Computed values

When a neutral Te interstitial in 2H-MoTe2 [P63/mmc] (24-atom cell) is calculated with PBE0 (remark: doubtful: the cells may differ in a second way, such as a distortion that only some of them made, so their differences needn't come from the stated change), the theoretical largest energy gap near the Fermi level is 0.834 eV and the theoretical energy of the lowest unoccupied state relative to the highest occupied state is 0.834 eV. Experiment gives undoped MoTe2 (2H, P63/mmc) a band gap of 1.0 eV. When MnSiN2 (manganese silicon nitride) [No. 33] is calculated with r2SCAN, the theoretical largest energy gap near the Fermi level is 2.485 eV and the theoretical energy of the lowest unoccupied state relative to the highest occupied state is 2.485 eV. In the lab, it shows a band gap of 3.5 eV (powder, diffuse reflectance). When Zn5SSe3Te [No. 44] is calculated with HSE06@PBE, the theoretical largest energy gap near the Fermi level is 1.953 eV and the theoretical energy of the lowest unoccupied state relative to the highest occupied state is 1.953 eV. We ran HSE06@PBE on WMoS4 [No. 187] and found that its theoretical largest energy gap near the Fermi level is 1.341 eV and its theoretical energy of the lowest unoccupied state relative to the highest occupied state is 1.341 eV. When WMoS4 (alloy, P63/mmc) is measured, the band gap is 1.4 eV (photoluminescence at ambient conditions). We ran PBEsol on Bi substituting for Cd in Y2CdS4 [I41/amd] (1 in 4) and found that its theoretical largest energy gap near the Fermi level is 1.300 eV and its theoretical energy of the lowest unoccupied state relative to the highest occupied state is 0.000 eV. We ran PBEsol on a neutral vacant Be site (Va_Be) (site 3 of 5) in Be5CdO6 [No. 8] (36-atom cell) and found that its theoretical largest energy gap near the Fermi level is 2.820 eV and its theoretical energy of the lowest unoccupied state relative to the highest occupied state is 0.000 eV. We ran HSE06@PBE on a neutral vacant Te site (Va_Te) (site 1 of 2) in In3GaTe2Se2 [No. 156] (32-atom cell) and found that its theoretical largest energy gap near the Fermi level is 0.512 eV and its theoretical energy of the lowest unoccupied state relative to the highest occupied state is 0.512 eV. We ran r2SCAN+D3(BJ) on Cd-site In (In_Cd) (site 2 of 3) in MgCd3Zn2S6 [No. 156] (1 in 9) and found that its theoretical largest energy gap near the Fermi level is 1.562 eV and its theoretical energy of the lowest unoccupied state relative to the highest occupied state is 0.000 eV.